First-principles data

Q: What does DFT-r2SCAN give for K2MnCoF6 [P4/mmm] (remark: not the ground state)?
A: The density of states N(E) averaged over approximately EF ± 0.2 eV is 0.111 states/eV per atom, the spin polarization near EF is -27.97 % and the maximum spin magnetic moment on a single atom is 4.106 Bohr magnetons.

Task: estimate the optB88-vdW result for orthorhombic W3Ti [Ama2].
Answer: density of states N(E) averaged over approximately EF ± 0.2 eV 0.912 states/eV per atom

Q: What does CHGNet 0.3.0 (machine-learned potential) give for wurtzite cadmium oxide?
A: The C44 is 18.95 GPa, the VRH Poisson's ratio is 0.420, the longitudinal wave speed cL in a polycrystal is 4.277 km s⁻¹, the transverse elastic wave velocity in the polycrystal is 1.589 km s⁻¹ and the elastic Debye temperature θD is 208.4 K.
Measurements on CdO (NaCl structure, Fm-3m) find a Debye temperature of 255 K (diffraction, divalent-ion scattering factors, X-ray Debye-Waller factors).

Task: estimate the GLLB-SC result for InGaO3 [R32] (+1.2% biaxial strain in the (0001) plane).
Answer: calculated lowest direct band-gap energy E_dir 3.200 eV
In experiments on unstrained InGaO3 (β-Ga2O3 type, C2/m), the band gap is 3.3 eV (approximate).

Q: What does PET-OMat-S (machine-learned potential) give for D019 SnMg3?
A: The bulk modulus K is 42 GPa.

Q: What does PET-OMat-S (machine-learned potential) give for Cu2SnS3 [Cc]?
A: The average volume per atom is 20.4 Å3/atom.
Experiment gives Cu2SnS3 (Cc) a volume of 20.11 Å³/atom (diffraction).

Q: What does DFT-PBEsol give for monoclinic ZnGeO3 (zinc metagermanate) [C2/c] (uniaxial [001] strain of +3.6%)?
A: The calculated lowest direct band-gap energy E_dir is 2.155 eV.

Task: estimate the DFT-PBE result for Ti3SiO8 [P2/m] (-3.6% biaxial strain in the (001) plane, other dimensions held).
Answer: calculated lowest direct band-gap energy E_dir 1.783 eV